DFT results

GGA-PBEsol gives an atomically thin sheet of RuFeCl6 a largest on-site spin moment of 3.655 μB.

GGA-PBEsol gives MnTi2PbO6 [R3] a largest on-site spin moment of 4.282 μB.

r²SCAN gives MnTi2O5 [Cmcm] a largest on-site spin moment of 4.460 μB.

vdW-DF-cx predicts that Mn2P2S3Se3 [R3] (+1% biaxial strain in the (0001) plane) has a largest on-site spin moment of 4.317 μB. In experiments on unstrained MnPS1.5Se1.5 (alloy, layered rhombohedral, MnPSe3 type, R-3), the ordered moment is 4.37 μB (for Mn, 15 K, neutron magnetic PDF).

PBE+U predicts that Ba2CrGaO5 [Imma] has a largest on-site spin moment of 2.940 μB.

HSE gives VO2(B) [C2/m] (-1% biaxial strain in the (100) plane) a largest on-site spin moment of 0.813 μB.

PBE+U predicts that Hg2NiNb2O8 [C2/c] has a largest on-site spin moment of 1.800 μB.

PBE+U gives GdWVO6 [P-31c] a largest on-site spin moment of 6.850 μB.

r²SCAN predicts that MoWSb2 [P-3m1] has a largest on-site spin moment of 1.324 μB.

HSE predicts that cubic perovskite CaRuO3 has a largest on-site spin moment of 1.395 μB.

GGA-PBEsol gives AgMn2InTe4 [I-42m] a largest on-site spin moment of 4.421 μB.

rev-vdW-DF2 predicts that CrBr2 [P-1] has a largest on-site spin moment of 3.607 μB.